DFT results

Task: estimate the HSE result for a neutral Se_Al center (site 1 of 2) in ZnAl₂SeTe₃ (space group P1, No. 1) (35-atom simulation cell) (remark: doubtful).
Answer: theoretical widest gap near the Fermi level 0.833 eV

Task: estimate the HSE result for Zr substituting for Sc (site 3 of 4) in YSc4InN6 (space group P3m1) (1 in 12).
Answer: theoretical widest gap near the Fermi level 1.185 eV and theoretical gap between filled and empty levels 0.000 eV

As measured, SrBiO2Cl (Cmcm) has a band gap of 3.5 eV (powder).
Task: estimate the DD-RSH-CAM result for SrBiO₂Cl (space group P2₁/m, No. 11).
Answer: theoretical widest gap near the Fermi level 5.970 eV and theoretical gap between filled and empty levels 5.970 eV

Task: estimate the DD-RSH-CAM result for InAl₂AsSb₂ (space group Imm2, No. 44).
Answer: theoretical widest gap near the Fermi level 1.454 eV and theoretical gap between filled and empty levels 1.454 eV